DFT results

Fe2CoPd (space group P-6m2)
functional: PBEsol
net spin moment: 1.78 μB/atom

gallium borate (space group R-3c), constrained to the AlBO<sub>3</sub> lattice
functional: PBEsol
CBM effective mass: 0.60 mₑ

TiWMo2Si8 (space group I-4m2)
functional: PET-OMAD-S (machine-learned potential)
ΔE<sub>f</sub>: -0.54 eV atom⁻¹

CuAl2Se4 (space group Fd-3m), on the lattice of CuCr2Se4
functional: PBEsol
remark: doubtful
DOS near E<sub>F</sub> (about ±0.4 eV): 0.444 states/eV per atom

Ga<sub>3</sub>AlN<sub>4</sub> (space group P3m1)
functional: PBEsol
calculated energy gap: 2.28 eV
measured: Ga3AlN4 (alloy, P63mc): band gap = 3.95 eV (film, 106 nm, 300 K, spectroscopic ellipsometry)

Cd<sub>2</sub>Zn<sub>2</sub>Se<sub>3</sub>Te (space group Pmm2), shear strain of +2.4% between the [001] and [010] directions
functional: PBE
energy difference ΔE with respect to the unstrained lattice: 1.270 meV atom⁻¹
shear stress: 0.607 GPa

KYSn<sub>2</sub>O<sub>6</sub> (space group Fm-3m)
functional: PBEsol
V/N: 13.0 Å³ per atom

CaCdBr4 (space group C2/m)
functional: r²SCAN
remark: doubtful
direction-averaged hole mass m<sub>h</sub> (harmonic mean): 1.020 mₑ

Sb<sub>2</sub>STe<sub>2</sub>, 2D form
functional: PBE
direction-averaged hole mass m<sub>h</sub> (harmonic mean): 1.232 mₑ

NbWO<sub>4</sub> (space group Cmmm)
functional: PBE
DOS near E<sub>F</sub> (about ±0.2 eV): 0.482 states/eV per atom

zinc-blende boron phosphide, (111) biaxial strain, ε = -4.5%
functional: PBE0
calculated E<sub>g</sub> (direct): 4.133 eV
measured: BP (F-43m): smallest direct gap = 4.25 eV (film, photo- and electroreflectance)

ZnCdP<sub>2</sub>S<sub>6</sub>, 2D form
functional: GLLB-SC
calculated E<sub>g</sub> (direct): 3.906 eV